{"formula": "Cu3InFe2S6", "sg": "C2", "xc": "LDA", "remark": "not the ground state", "density of electronic states g(E) within roughly 0.4 eV on either side of the Fermi level [states/eV per atom]": 0.732, "electron spin polarization in an energy window around E_F [%]": -20.18, "max. atomic spin moment m_s [μ_B]": 2.522}
{"formula": "InAl3NSb3", "sg": "R3m", "xc": "PBEsol", "remark": "without LO-TO splitting", "highest phonon wavenumber at q = 0 (without LO–TO splitting) [cm⁻¹]": 677}
{"formula": "NaNCO", "sg": "Cmcm", "xc": "HSEsol", "calculated minimum direct band gap [eV]": 6.252}
{"formula": "CaF2-type PtAl2", "xc": "PET-MAD-S 1.6 (machine-learned potential)", "average volume per atom [Å³/atom]": 17.2, "experiment": "volume = 17.20 Å³/atom (diffraction)"}
{"formula": "CaBiSbF8", "sg": "Cm", "xc": "LDA", "m_h* (harmonic average over directions) [m₀]": 2.117}
{"formula": "Mn2CoSn", "sg": "F-43m", "case": "-2.4% uniaxial strain along [111]", "xc": "MACE-MPA-0 (machine-learned potential)", "remark": "without LO-TO splitting", "highest phonon wavenumber at q = 0 (without LO–TO splitting) [cm⁻¹]": 228}
{"formula": "VPt3", "sg": "Pm-3m", "case": "[001] axis strained uniaxially by -1.5%", "xc": "r2SCAN", "density [g/cm^3]": 17.92, "mean nearest-neighbour distance [Å]": 2.743, "smallest first-neighbour distance of vanadium [Å]": 2.743, "maximum distance from V to its first-shell neighbors [Å]": 2.771, "average lateral strain [%]": 0.529}
{"formula": "MgYIr2Ga2", "sg": "P-3m1", "xc": "revTPSS", "density of electronic states g(E) within roughly 0.2 eV on either side of the Fermi level [states/eV per atom]": 0.282}
{"formula": "CsLiS", "sg": "P4/nmm", "xc": "TASK", "electron band mass [m₀]": 0.62}
{"formula": "Mo5IrAl2", "sg": "P-4m2", "xc": "PBEsol", "single-crystal elastic constant C33 [GPa]": 473.3, "single-crystal elastic constant C44 [GPa]": 91.50, "ν (Hill average)": 0.298, "longitudinal acoustic velocity (polycrystalline average) [km/s]": 6.255, "isotropic aggregate V_S [km/s]": 3.358, "Debye temperature from elastic constants [K]": 454.6}
{"formula": "MnRhPtAl", "sg": "F-43m", "xc": "HSE06", "remark": "without LO-TO splitting", "highest phonon wavenumber at q = 0 (without LO–TO splitting) [cm⁻¹]": 277}
{"formula": "Pd2CuSn", "sg": "I4/mmm", "case": "-1.5% biaxial strain in the (010) plane", "xc": "r2SCAN", "density of electronic states g(E) within roughly 0.2 eV on either side of the Fermi level [states/eV per atom]": 0.385, "average Fermi velocity [10⁵ m/s]": 8.163, "E(ε) − E(0) [meV atom⁻¹]": 1.798, "⟨σ_∥⟩ (tension positive) [GPa]": -1.352}
{"formula": "ZrPt2S2Te4", "sg": "P3m1", "case": "at 1 GPa", "xc": "r²SCAN+rVV10", "average volume per atom [Å³/atom]": 23.5}
{"formula": "Ti2AgAl3", "sg": "P3m1", "xc": "MS0", "average volume per atom [Å³/atom]": 16.8}
{"formula": "Ni2In3", "sg": "P-3m1", "case": "[11-20] axis strained uniaxially by +1.6%", "xc": "LDA (VWN)", "calculated bandgap energy [eV]": 0.00}
{"formula": "Y3CoNi2", "sg": "P4/mmm", "xc": "PBEsol", "isotropic aggregate V_S [km/s]": 2.419, "Debye temperature from elastic constants [K]": 306.0}
{"formula": "ZrNiAs", "sg": "P6_3/mmc", "xc": "PET-OMat-S (machine-learned potential)", "K_0 [GPa]": 152}
{"formula": "Ba3NiO4", "sg": "I4/mmm", "xc": "evGW0@r²SCAN", "calculated minimum direct band gap [eV]": 2.518}
{"formula": "TaNiSi", "sg": "F-43m", "xc": "PBEsol", "single-crystal elastic constant C44 [GPa]": 80.96, "isotropically averaged Drude plasma energy [eV]": 4.716, "orientation-averaged ρλ product [10⁻¹⁶ Ω m²]": 9.228, "ν (Hill average)": 0.327, "longitudinal acoustic velocity (polycrystalline average) [km/s]": 5.535, "isotropic aggregate V_S [km/s]": 2.807}
{"formula": "YSc2Cu3O6", "sg": "C2/m", "xc": "WC", "remark": "doubtful: it includes the strain energy of another functional's geometry", "mixing energy relative to ScCuO2 and YCuO2 in the R-3m structure [meV atom⁻¹]": 10.91}
{"formula": "ordered Mg0.4Cd0.6S", "sg": "R3m", "xc": "PBEsol", "calculated bandgap energy [eV]": 1.58}
{"formula": "CrMoIr8", "sg": "P4/m", "xc": "WC", "net magnetic moment μ [Bohr magnetons per atom]": 0.15}
{"formula": "Ca2AsCl", "sg": "P4/mmm", "xc": "rSCAN", "electron band mass [m₀]": 0.19}
{"formula": "Ta3Ir2NiZnAl2", "sg": "Amm2", "xc": "r2SCAN", "density [g/cm^3]": 13.57, "mean nearest-neighbour distance [Å]": 2.594, "lattice parameter along the a axis [Å]": 2.922, "lattice parameter b [Å]": 12.64, "lattice parameter c [Å]": 7.324, "⟨d⟩ from the Ta site to its 13 NNs [Å]": 2.834}